Calculated properties

We ran rVV10 on C1 F3 I3 Si1 [C2/m, no. 12] and found that its ΔHf is -1.16 eV/atom.
In the lab, VRu (Pm-3m) shows a volume of 13.37 Å³/atom (diffraction). We ran PBEsol on B2 VRu [Pm-3m] and found that its average volume per atom is 13.1 Å3/atom.
We ran HSE06 on ordered Sc0.5In0.25Ga0.25N [Pm, no. 6] and found that its computed energy band gap is 2.55 eV.
When CaCoNiGe2 [I-4m2] (-3% biaxial strain in the (001) plane, other dimensions held) is calculated with PBEsol, the electronic density of states near the Fermi level (within about 0.2 eV) is 0.725 states/eV per atom, the maximum local spin moment is 0.001 Bohr magnetons, the strain-induced change in total energy is 20.37 meV atom⁻¹ and the mean biaxial stress (tension positive) is -7.004 GPa.
We ran optB88-vdW on ZnN [F-43m] and found that its electronic density of states near the Fermi level (within about 0.2 eV) is 0.801 states/eV per atom and its mean Fermi velocity ⟨vF⟩ is 4.417 10⁵ m/s.
We ran HSE06 on O4 Ra1 Sr1 [C2/m, no. 12] (under 12 GPa pressure) and found that its average volume per atom is 14.4 Å3/atom.
We ran HSEsol on Br6 Mn1 Ru1 [C2/m, no. 12] (-2.4% (010) biaxial strain) and found that its maximum local spin moment is 4.494 Bohr magnetons.
We ran r²SCAN on Co6Al5Ga3 [Pm] (Pm order with 42% unlike pairs) and found that its average volume per atom is 12.7 Å3/atom.
When MnPtFe6 [P-6m2] is calculated with MACE-MPA-0 (machine-learned potential), the elastic constant C44 is 35.41 GPa, the Poisson's ratio (Hill) is 0.322, the aggregate compressional wave velocity VP is 4.245 km s⁻¹, the shear sound speed (polycrystalline) is 2.174 km s⁻¹ and the θD from elastic constants is 314.3 K.
We ran CHGNet 0.3.0 (machine-learned potential) on ordered Al0.5In0.5Bi2Se4 [P2/m, no. 10] (uniaxial [100] strain of +2%) and found that its average volume per atom is 27.1 Å3/atom.
In experiments on C2H3N (Cmc21), the volume is 10.74 Å³/atom (206 K, diffraction). When beta-acetonitrile (C2H3N) [Cmc2_1, no. 36] is calculated with rVV10, the average volume per atom is 9.5 Å3/atom.
We ran DSH on F1 Nb1 O3 Rb2 [I4mm, no. 107] and found that its computed minimum direct band gap is 5.526 eV.
When Al2 Mg1 Ni5 [I4/mmm, no. 139] is calculated with v2-sregTM, the electronic density of states near the Fermi level (within about 0.2 eV) is 0.605 states/eV per atom.
When ordered Sn0.5Si0.5P [I-42d, no. 122] is calculated with r2SCAN+SOC, the ΔHf is 0.06 eV/atom.
Measurements on unstrained As1 Te1 U1 (I4/mmm) find an ordered moment of 1.59 μB (for U, at liquid helium temperature, by neutron diffraction). We ran PBEsol on As1 Te1 U1 [P4/nmm, no. 129] (+1.5% (001) biaxial strain) and found that its electronic density of states near the Fermi level (within about 0.2 eV) is 2.729 states/eV per atom, its spin polarization P close to the Fermi level is 87.67 %, its maximum local spin moment is 1.986 Bohr magnetons, its strain-induced change in total energy is 4.379 meV atom⁻¹ and its mean biaxial stress (tension positive) is 1.638 GPa.
When Co2 Fe1 Ni1 [P4/mmm, no. 123] is calculated with MACE-MPA-0 (machine-learned potential), the elastic constant C44 is 118.2 GPa, the Poisson's ratio (Hill) is 0.303, the aggregate compressional wave velocity VP is 5.715 km s⁻¹, the shear sound speed (polycrystalline) is 3.036 km s⁻¹ and the θD from elastic constants is 450.6 K.
We ran HSE06+D3(BJ) on C12H16CdN2S8 [C2/m, no. 12] (ε_biax = +1.6% in the (010) plane, all other strains zero) and found that its computed minimum direct band gap is 2.393 eV.
When H5 In1 K2 [P4/mmm, no. 123] is calculated with LDA, the elastic constant C33 is 72.60 GPa, the elastic constant C44 is 12.95 GPa, the Poisson's ratio (Hill) is 0.247, the aggregate compressional wave velocity VP is 3.836 km s⁻¹, the shear sound speed (polycrystalline) is 2.224 km s⁻¹ and the θD from elastic constants is 291.1 K.
Experimentally, TiRu (Pm-3m) has a formation enthalpy of -154 kJ/mol (by calorimetry). We ran RPA@r2SCAN on TiRu [Imma] and found that its ΔHf is -0.51 eV/atom.
We ran r²SCAN on LaLuV2O8 [I-4m2] (-2.4% biaxial strain in the (100) plane) and found that its average volume per atom is 13.5 Å3/atom.
We ran r2SCAN+D3(BJ) on C12H8AuN5O3 [C2, no. 5] and found that its unit-cell edge length a is 26.16 angstrom, its b-axis length is 7.013 angstrom, its unit-cell parameter c is 3.568 angstrom, its mass density is 2.376 g/cm³, its average nearest-neighbor distance ⟨dNN⟩ is 1.188 angstrom and its β angle of the conventional unit cell is 94.08 °.
When Ca1 H6 Ir1 Na1 [P4/nmm, no. 129] (+1.6% (001) biaxial strain) is calculated with r²SCAN, the strain-induced change in total energy is 1.497 meV atom⁻¹ and the mean biaxial stress (tension positive) is 1.558 GPa.
When As1 Fe1 O6 Sr2 [I4/m, no. 87] ((101)-layered antiferromagnetic order) is calculated with GW (G0W0 from r2SCAN) (remark: doubtful: differences from other cells or methods may come from unequal k-meshes, smearings or other settings), the median optical transition energy is 9.336 eV.
We ran SCAN on Al1 Au1 Pd2 [P4/mmm, no. 123] and found that its computed energy band gap is 0.00 eV.